Q: What does DFT-PBEsol give for GaIn₂P₃ [P4̄m2]?
A: The computed minimum direct energy gap is 0.756 eV.

Task: estimate the DFT-HSE06 result for ordered K₀.₂Na₀.₈Br [Immm].
Answer: density 3.037 g/cm3, mean nearest-neighbour (NN) spacing 3.000 Å, lattice parameter along the a axis 4.306 Å, b 6.207 Å, length of lattice vector c 21.71 Å and average of the 6 shortest interatomic distances from the Br site 3.075 Å

Task: estimate the WC result for Pb₃NiSr [I4mm] (same cell size and shape as SrNiGe₃).
Answer: computed E_g 0.00 eV

Q: What does DFT-HSE06 give for Zn₄AuAgNi₆ [I4/mmm] (remark: doubtful: it includes the strain energy of another functional's geometry)?
A: The ΔE_f is -0.09 eV/atom.

Q: What does DFT-r2SCAN give for Zr2WAl2 [P4/mbm]?
A: The ΔE_f is -0.26 eV/atom.

Q: What does PET-MAD-S 1.6 (machine-learned potential) give for ordered Mg₀.₂₅Zn₀.₇₅S₀.₅Te₀.₅ [R3m]?
A: The ΔE_f is -0.82 eV/atom.

Task: estimate the rev-vdW-DF2 result for Sc4S3 [R-3m].
Answer: ΔE_f -1.78 eV/atom

Q: What does r2SCAN+D3(BJ)-ATM give for AgSbS₁₆F₆ [C2/c] (at 1.5 GPa)?
A: The average volume per atom is 19.9 Å³ per atom.
When AgSbS16F6 (C2/c) at ambient pressure is measured, the volume is 21.92 Å³/atom (diffraction).

Task: estimate the r2SCANh result for Ag2SnSiTe4 [P1].
Answer: computed minimum direct energy gap 0.859 eV

Task: estimate the PET-OMAD-S (machine-learned potential) result for In2Al3N4P [I-4m2].
Answer: average volume per atom 13.7 Å³ per atom

Q: What does rev-vdW-DF2 give for HfSiO4 [I41/amd] (-1% biaxial strain in the (001) plane) (remark: doubtful: the k-points may have missed a band edge, or a crossing of bands)?
A: The computed E_g is 5.51 eV.
Experiment gives unstrained HfSiO4 (amorphous) a band gap of 6.0 eV.

Task: estimate the DFT-r2SCAN result for Al₂Ga₃InN₆ [R3] (-3% (112̄0) biaxial strain).
Answer: hole effective mass m_h* harmonically averaged over directions 0.638 m_e, energy relative to the unstrained structure 25.84 meV/atom and mean biaxial stress (tension positive) -11.82 GPa